DFT results

formula	symmetry	case	experiment	theory	remark	result
CuAgP₂Se₂	Pmc2₁, No. 26	-	-	PET-OMat-S (machine-learned potential)	-	formation energy -0.08 eV per atom
CoPd₂Ni₉	P4/mmm, No. 123	neutral antisite Pd on the Ni sublattice (site 2 of 4), 48-atom supercell, referenced to the pure elements	-	DFT (r2SCAN)	-	formation enthalpy 0.19 eV
Pb4Cd2SnTe7	Cm	Ga substituting for Pb (site 2 of 4), 1 in 12	-	SG4	-	substitutional energy 0.49 eV
HfZr3TiN5	I4mm	F substituting for N (next to 4 Hf and 2 Zr), 1 in 25	-	r2SCAN+D3(BJ)	-	substitutional energy 1.01 eV
Mg₂GeSiO₆	P2₁/c, No. 14	-	-	r2SCAN+rVV10	-	computed minimum direct band gap 5.163 eV
CaRu₄Sn₆	I-42m, No. 121	(001) surface, d_slab = 4.9 Å	-	DFT (LDA)	doubtful	DOS within ~0.2 eV of EF 1.194 states/eV per atom
Ba₂Sr₂PbTe₅	Amm2, No. 38	-	-	DFT-PBEsol	-	formation energy -1.44 eV per atom
NbCoAl₅	P4/mmm, No. 123	neutral Nb vacancy, 28-atom supercell, referenced to the pure elements	-	PET-OMat-S (machine-learned potential)	-	formation enthalpy 0.77 eV
alpha-UO₃	P-3m1, No. 164	(10-10) surface, d_slab = 19.5 Å	bulk UO3 (P21): band gap 2.17 eV (experimental value quoted from Idriss)	hybrid DFT (HSE06)	-	computed minimum direct band gap 3.173 eV
rhombohedral V₂O₃	-	Cl atom occupying an O lattice site, substituted fraction x = 1/24	-	GAM	doubtful: the result may owe much to the strain of another method's geometry	DOS within ~0.4 eV of EF 0.681 states/eV per atom
Nb₂CSe₂	-	N atom occupying a C lattice site in a sheet, substituted fraction x = 1/9	-	DFT (r2SCAN)	-	substitutional energy -0.88 eV
KAuCdS₂	P2/c, No. 13	(010) surface, d_slab = 10.7 Å	-	HISS	-	computed VBM–CBM gap 3.53 eV
Sc₃ZnO	Pm-3m, No. 221	N atom occupying an O lattice site, substituted fraction x = 1/7	-	DFT-PBEsol	-	DOS within ~0.4 eV of EF 0.500 states/eV per atom
HfZrS₄	C2/m, No. 12	2D slab, number of layers: 1	-	HISS	-	computed VBM–CBM gap 2.47 eV
AgTeSe₄	P2/c, No. 13	(010) surface, d_slab = 7.9 Å	-	HISS	-	work function φ 6.13 eV
Be₂ZnCd₂SSe₄	Cm, No. 8	-	-	hybrid DFT (HSE06)	-	formation energy -0.80 eV per atom
RhNi3	-	(100) film, about 8 Å thick ({0001} on the underlying hexagonal axes)	-	DFT-PBEsol	-	a 4.384 Å; unit-cell parameter b 5.045 Å; nearest-neighbor distance averaged over all atoms 2.479 Å; thickness between the outermost atoms 6.103 Å
Fe₂Te	P-3m1, No. 164	-	-	r2SCAN+SOC	-	computed VBM–CBM gap 0.00 eV
Rh₂AsSb	P2₁/c, No. 14	-	-	DFT-PBEsol	-	DOS within ~0.4 eV of EF 0.471 states/eV per atom
LaBiO₄	-	(001) surface slab, thickness ≈ 10 Å, indices referred to the ordered cell, S substituted for the outermost O	-	DFT-PBEsol	-	ionization energy 5.88 eV
Pt₅PdTe₁₂	C2/m, No. 12	neutral Pt vacancy (site 2 of 3), 36-site supercell	-	DFT (r2SCAN)	-	DOS within ~0.4 eV of EF 0.371 states/eV per atom
Ca₂NiZn₇	C222, No. 21	Ag atom occupying a Zn lattice site (site 2 of 5), substituted fraction x = 1/21	-	DFT (r2SCAN)	doubtful	DOS within ~0.4 eV of EF 0.441 states/eV per atom
CsUHfTe₅	Pmma, No. 51	-	-	DFT-PBEsol	-	formation energy -0.78 eV per atom
Ta4SbS7	C2/m	close pair	-	HSE06+D3(BJ)	doubtful: it includes the strain energy of another functional's geometry	binding energy Eb of the defect pair (negative for attraction) -0.246 eV